| formula | symmetry | case | functional | remark | result | lab value |
|---|---|---|---|---|---|---|
| monoclinic ClH2S2Y | P21/m | - | HSE | - | calculated band-gap energy 3.4 eV | - |
| tetragonal ordered Mg0.4Cd0.2Zn0.4Te | I-4m2 | - | OFR2 | - | mh* (harmonic average over directions) 0.335 m₀ | - |
| monoclinic AgHgPSe4 | Pc | - | HSE | - | calculated band-gap energy 1.8 eV | - |
| tetragonal iron(II) sulfide (FeS) | P4/nmm | uniaxial strain ∥ [100]: -1% | r2SCAN+D3(BJ) | - | lowest zone-center optical phonon frequency (negative if imaginary) 261.7 cm⁻¹ | - |
| hexagonal sodium hexafluorozirconate (Na2ZrF6) | P-62m | - | PET-MAD-S 1.6 (machine-learned potential) | - | formation energy -3.7 eV/atom | - |
| zinc-blende MgSe | F-43m | at 0.5 GPa | AM05 | - | calculated band-gap energy 2.7 eV | MgSe (zinc blende, F-43m) at ambient pressure: band gap 4.05 eV (300 K) |
| tetragonal Mo2TaW3 | P4/mmm | - | r²SCAN | - | electronic DOS in a window of about ±0.2 eV centered on the Fermi energy 0.416 states/eV per atom; free-carrier plasma energy averaged over all directions 6.805 eV; basal-plane Drude plasma energy ħω_p 6.841 eV; free-carrier plasma energy in the c direction 6.733 eV; directionally averaged resistivity–mean free path product 9.374 10⁻¹⁶ Ω m²; basal-plane ρλ 9.514 10⁻¹⁶ Ω m² | - |
| monoclinic ordered Rb0.5Na0.5IO3 | Pm | - | GGA-PBEsol | - | volume 18 A^3/atom | - |
| trigonal ordered Mg0.125Zn0.875S | P3m1 | - | SevenNet-l3i5 (machine-learned potential) | - | elastic stiffness c44 23.75 GPa; highest Γ-point phonon frequency of the simulation cell 344.9 cm⁻¹; νH 0.319; longitudinal sound velocity vl (polycrystalline) 5.256 km/s; polycrystalline transverse sound velocity 2.711 km/s; θD from elastic constants 329.5 K | - |
| rhombohedral Ag4I5Li | R-3m | - | r²SCAN | doubtful | mh* (harmonic average over directions) 0.821 m₀ | - |
| monoclinic ordered Au2Sn0.5Si0.5Bi2 | Pm | -0.75% (001) biaxial strain | GGA-PBEsol | - | a 5.610 Å; cell length b 4.030 Å; unit-cell parameter c 11.05 Å; ρ 11.76 g/cc; mean NN distance 2.700 Å; minimum distance from Si to its nearest neighbors 2.391 Å | - |
| cubic BaPt4Zn | F-43m | - | GGA-PBEsol | - | lowest zone-center optical phonon frequency (negative if imaginary) 18.58 cm⁻¹ | - |
| monoclinic Cu2STe2 | C2/m | constrained to the Ag2Te2S lattice | HSE | - | calculated band-gap energy 0.0 eV | - |
| Y4NO3 | Pm-3m | - | AM05 | - | volume 14 A^3/atom | - |
| cubic HfMgNiZn | F-43m | constrained to the MgHfPtZn lattice | r²SCAN | - | electronic DOS in a window of about ±0.2 eV centered on the Fermi energy 0.556 states/eV per atom; average Fermi velocity 4.161 10⁵ m/s; largest local spin magnetic moment μ_spin 0.000 μB; free-carrier plasma energy averaged over all directions 4.078 eV; directionally averaged resistivity–mean free path product 14.05 10⁻¹⁶ Ω m² | - |
| tetragonal CuS2Sc | I-42d | sheared by +2.25% between the [001] and [110] axes | DD-PBE0 | - | calculated Eg^dir 2.286 eV | unstrained CuS2Sc (P3m1): smallest direct gap 2.3 eV (optical absorption) |
| CsRbLiRhBr6 | P3m1 | - | HSE | - | calculated Eg^dir 2.875 eV | - |
| rhombohedral ordered Cd0.75Hg0.25Se | R3m | - | r²SCAN | without LO-TO splitting | highest phonon wavenumber at q = 0 (without LO–TO splitting) 193 cm⁻¹ | - |
| tetragonal Be2S4SeZn3 | I-4m2 | - | r2SCAN0 | - | calculated Eg^dir 4.897 eV | - |
| monoclinic ordered Ta0.5Nb0.5W | P2/m | - | GGA-PBEsol | - | νH 0.355; longitudinal sound velocity vl (polycrystalline) 4.764 km/s; polycrystalline transverse sound velocity 2.261 km/s; θD from elastic constants 297.7 K | - |
| WC-type NbN | P-6m2 | +3.6% shear strain between [11-20] and [0001] | GGA-PBEsol | - | electronic DOS in a window of about ±0.2 eV centered on the Fermi energy 0.130 states/eV per atom; E_strain 10.07 meV/atom; shear stress 8.383 GPa | - |
| orthorhombic Al2GaIn3P6 | Pmm2 | - | HSE | - | calculated band-gap energy 2.3 eV | - |
| triclinic In2SSe3Zn | P1 | - | WC | - | mh* (harmonic average over directions) 0.285 m₀ | - |
| 2H-tin disulfide | - | sheared by +4.5% between the [11-20] and [1-100] axes | vdW-DF-C09 | - | E_strain 6.523 meV/atom; shear stress 2.087 GPa | - |